[HSE06 hybrid DFT] Ti₂Au (I4/mmm): density of states within about 0.2 eV of the Fermi energy = 0.285 states/eV per atom, ⟨vF⟩ = 5.729 10⁵ m/s
[B3LYP] CsMnTe2 (P-1), neutral Te vacancy (8-fold site), 32-atom cell (remark: doubtful: the moment doesn't fit the electron count, so bands are partly filled on this k-mesh): calculated maximum gap around the Fermi energy = 0.392 eV, calculated occupied-unoccupied gap = 0.000 eV, total spin moment ms of the cell = 1 μB, maximum local spin moment = 4.287 μB
[vdW-DF-cx] (010)-oriented AgCuNiSn surface (Ama2), d_slab = 8.9 Å (remark: doubtful: it includes the strain energy of another functional's geometry): specific surface energy = 1.14 J m-2
[rev-vdW-DF2] As₂S₃ (C2) (remark: doubtful): mean atomic volume = 24.0 Å3/atom; vs lab value: As2S3 (P21/c): volume = 23.14 Å³/atom (diffraction)
[GW (G0W0@HSE06)] In₃AlGa₂As₃Sb₃ (P31m): calculated band gap Eg = 0.60 eV
[r2SCAN meta-GGA] TiNbO₄ (Pmma), neutral niobium vacancy, 24-atom supercell: density of states within about 0.4 eV of the Fermi energy = 0.105 states/eV per atom, spin polarisation near the Fermi level = -99.07 %, total spin moment ms of the cell = 1 μB
[r2SCAN meta-GGA] Sr2CdO3 (P-3m1), (11-20) surface, 10.6 Å film: ionization energy = 3.80 eV
[HSE06 hybrid DFT] LaRh₂GaGe (I4mm), neutral lanthanum vacancy, 25-atom supercell, elemental reference states (remark: doubtful: it includes the strain energy of another functional's geometry): formation energy = 4.43 eV
[r2SCAN meta-GGA] (100)-oriented HfMoN₂ surface (Pnma), d_slab = 10.9 Å: workfunction = 4.44 eV
[DFT (PBEsol)] LaFeCoB2 (I-4m2), neutral La vacancy, 25-atom cell: density of states within about 0.4 eV of the Fermi energy = 0.645 states/eV per atom
[DFT-LDA] ZrBi (P2₁3): density of states within about 0.4 eV of the Fermi energy = 0.534 states/eV per atom
[r2SCAN meta-GGA] TiAg₃Zn₁₂ (P4/mmm), neutral silver vacancy (site 2 of 2), 32-atom supercell: density of states within about 0.4 eV of the Fermi energy = 0.325 states/eV per atom